Simulation summary

compound, symmetry, system, observed, functional, remark, computed energy band gap [eV]
BeCdSi2P4, No. 82, pressure: 12 GPa, -, HSE06@PBE, -, 1.84
Sb2GaAs3, No. 156, -, -, HSEsol, -, 0.00
In4CN3, No. 221, -, -, TPSS, -, 0.00
ordered KCl0.5Br0.5, No. 166, -, -, PBE0@PBE, -, 6.62
SnGe3Se3Te, No. 6, "+1.8% shear, axes [100] and [010]", -, HSE06@PBE, -, 0.65
YAlO3, R-3c, -, -, r²SCAN, -, 5.74
Pb6SSe3Te2, No. 6, +1.5% uniaxial strain parallel to [001], -, PBEsol, -, 0.23
ordered In0.5Al0.5Sb, No. 156, -, -, r2SCAN+rVV10, -, 0.89
KBiHf2O6, No. 38, +4.5% isotropic strain within the (001) plane, -, HSE06@PBE, -, 4.63
Pb2ZrTiS6, No. 38, -, -, GW (G0W0 from PBE), -, 1.34
zinc-blende SiGe, F-43m, +2.4% biaxial strain in the (110) plane, "Si0.5Ge0.5 (alloy, amorphous): optical gap = 1.45 eV (film, hydrogenated a-Si,Ge:H, about 50 at.% Ge, glow discharge, Tauc plot)", HSEsol, -, 0.87
Cs, Im-3m, -2.4% uniaxial strain along [001], "unstrained Cs (bcc, Im-3m): band gap = 0 eV (a metal, no gap)", optB88-vdW, -, 0.00
AuGaCl4, No. 12, -, -, r2SCAN+rVV10, -, 1.34
Pr2CoTiO6, No. 225, -, -, PBEsol, -, 0.00
α-quartz silica, No. 154, -1% isotropic strain within the (0001) plane, "unstrained SiO2 (quartz, P3121): band gap = 9.0 eV (approximate)", PBE, -, 6.14
TaGe2Sb, No. 160, -, -, PBEsol, -, 0.00
ZrNi4Pd, No. 216, -, -, r²SCAN, -, 0.00
MoCrSi2, P21, -1.6% biaxial strain in the (001) plane, -, PBEsol, -, 0.00
hexagonal lanthana, No. 164, -, band gap = 5.4 eV, PBE, -, 3.82
magnesium, No. 166, -, "Mg (P63/mmc): band gap = 0 eV (a metal, no gap)", r²SCAN, -, 0.00
In2Ga2P3As, Pmm2, +1% uniaxial strain along [100], -, HSE06@PBE, -, 1.35
ordered Sn0.5Ge0.5O2, No. 109, +3% isotropic strain within the (001) plane, -, PBE0, -, 3.40
PbSnS2, R-3m, -, PbSnS2 (Pnma): optical gap = 1.05 eV, SCAN, doubtful: so small a gap may close between the k-points, 0.05
ordered Mg0.125Zn0.875O, No. 6, -, -, PBE+D3(BJ), -, 1.12
SnGeSi2O8, Imm2, -, -, LDA, -, 2.65
t-zirconium dioxide, -, -, band gap = 5.8 eV (tetragonal), HSE06@PBE, -, 6.06
Cu2InGaO4, No. 12, pressure: 2.5 GPa, -, PBEsol, -, 0.56
KScSn2O6, No. 38, -, -, HSE03, -, 2.66
zinc-blende TiC, F-43m, -, -, PBEsol, -, 0.36
HfSnO4, No. 166, pressure: 5 GPa, -, HSE06@PBE, -, 4.04
TiO2, Fd-3m, -, "TiO2 (anatase, I41/amd): band gap = 3.2 eV", r2SCANh, -, 4.66
GeSiN2O, No. 8, -, -, GW (G0W0 from PBE), -, 5.34